Simulation summary

Formula & Space group & System & Theory & Remark & Result & lab value \\
\hline
YKS$_2$ & R$\bar{3}$m & - & DD-r2SCANH & - & theoretical energy band gap 4.13 eV & YKS2 (R-3m): optical gap 4.01 eV (at room temperature, from photoluminescence excitation spectra, on an Eu-doped single crystal) \\
MgTe & F$\bar{4}$3m & +0.8% equibiaxial strain in (001) & DFT (PBEsol) & - & V/N 33.5 Å³/atom & unstrained MgTe (P63mc): volume 32.42 Å³/atom (diffraction) \\
Zn$_4$GeSe$_5$ & I4 & - & vdW-DF2 & - & CBM effective mass 0.29 m0 & - \\
Zn$_3$CdSe$_3$Te & R3m & - & PET-MAD-S 1.6 (machine-learned potential) & without LO-TO splitting & ω$_{max}$(Γ) 200 cm⁻¹ & - \\
Cd$_5$STe$_4$ & I$\bar{4}$ & sheared by +3.38% between the [001] and [110] axes & r2SCAN+SOC & - & theoretical energy band gap 0.89 eV & - \\
MoV$_4$C$_4$ & I4/m & - & DFT (PBEsol) & - & formation energy per atom -0.54 eV/atom & - \\
ZnPdAu$_2$ & P4/mmm & - & SOGGA & - & lowest Γ-point phonon frequency excluding acoustic modes (imaginary reported as negative) 77.95 cm⁻¹ & - \\
Cs2BaPtO4 & I-4m2 & - & DFT (PBEsol) & - & V/N 19.7 Å³/atom & - \\
Ni$_4$LaGe & Cmmm & - & r2SCAN meta-GGA & - & electronic DOS in a window of about ±0.2 eV centered on the Fermi energy 0.633 states/eV per atom; free-carrier plasma energy averaged over all directions 3.934 eV; product of resistivity and electron mean free path, averaged over directions 11.53 10⁻¹⁶ Ω m² & - \\
K$_3$H$_2$F & Immm & under an applied pressure of 1.5 GPa & r2SCAN meta-GGA & - & theoretical energy band gap 4.31 eV & - \\
RhZr$_3$Hf$_2$ & R$\bar{3}$m & - & sX-LDA & - & electronic DOS in a window of about ±0.2 eV centered on the Fermi energy 1.016 states/eV per atom & - \\
SnSi$_7$ & I$\bar{4}$2m & -1% equibiaxial strain in (001) & MACE-MPA-0 (machine-learned potential) & - & V/N 22.0 Å³/atom & - \\
CdMgLi$_2$P$_2$ & P$\bar{4}$m2 & - & revTPSS & - & V/N 18.3 Å³/atom & - \\
MoZrN & P4/nmm & under an applied pressure of 8 GPa & optB88-vdW & - & V/N 13.2 Å³/atom & - \\
Sr$_3$BrCl$_5$ & Amm2 & - & PET-OMat-S (machine-learned potential) & - & G$_H$ 12.27 GPa; polycrystalline Young's modulus (Hill) 31.49 GPa; ν (Hill average) 0.283; speed of sound (longitudinal, polycrystalline) 3.469 km s⁻¹; aggregate shear-wave velocity V$_S$ 1.908 km s⁻¹; Debye temperature from elastic constants 207.4 K & - \\
Rh3Al2In & P4/mmm & - & PET-OMat-S (machine-learned potential) & without LO-TO splitting & ω$_{max}$(Γ) 364 cm⁻¹ & - \\
Pd$_2$InTlF$_6$ & Fm$\bar{3}$m & - & DFT-LDA & - & V/N 14.6 Å³/atom & - \\
CdLiKS$_2$ & I$\bar{4}$m2 & - & r2SCAN meta-GGA & - & theoretical minimum direct band gap 2.457 eV & - \\
FeB & Cmcm & sheared by +4.5% between the [100] and [001] axes & DFT (PBEsol) & without LO-TO splitting & ω$_{max}$(Γ) 757 cm⁻¹ & - \\
CdCu$_2$GeSe$_3$S & P1 & - & DFT (PBEsol) & - & V/N 21.8 Å³/atom & - \\
Pt$_2$CoSi$_6$ & P$\bar{3}$m1 & - & DFT (PBEsol) & - & V/N 14.7 Å³/atom & - \\
CuPdTa & P$\bar{6}$m2 & - & EAM (force field) & - & G$_H$ 40.66 GPa; polycrystalline Young's modulus (Hill) 112.3 GPa; elastic stiffness coefficient c$_{11}$ 212.2 GPa; elastic stiffness coefficient c$_{12}$ 131.3 GPa; elastic stiffness coefficient c$_{13}$ 102.9 GPa; elastic stiffness coefficient c$_{33}$ 334.0 GPa & - \\
Al$_2$GaY$_3$N$_6$ & P3m1 & - & DFT-LDA & - & V/N 13.9 Å³/atom & - \\
Ba2SrRuSe6 & I4/m & - & DFT-LDA & doubtful: it includes the strain energy of another functional's geometry & formation energy per atom -1.21 eV/atom & - \\
Pb5Si2C & P3m1 & - & HISS & - & V/N 27.2 Å³/atom & - \\
Mg$_3$SSe$_2$ & Immm & - & r2SCAN-L & - & V/N 19.2 Å³/atom & - \\
Sn$_2$HfGeO$_8$ & Pmmm & - & DFT (PBEsol) & doubtful & ε$_s$ 16.9 & - \\
Mg$_2$Sr$_3$BaSb$_2$As$_2$ & Cm & - & HSE06 hybrid DFT & - & theoretical energy band gap 1.32 eV & - \\
CuPd$_2$Ti & I4/mmm & - & HISS+SOC & - & theoretical energy band gap 0.00 eV & - \\
GeSiC & P3m1 & - & HSE06 hybrid DFT & - & theoretical energy band gap 0.00 eV & - \\
TaInF$_6$ & R$\bar{3}$m & - & r2SCAN meta-GGA & - & V/N 16.9 Å³/atom & - \\
Sc3GaAl2N6 & P-3m1 & - & r2SCAN meta-GGA & - & CBM effective mass 0.43 m0 & - \\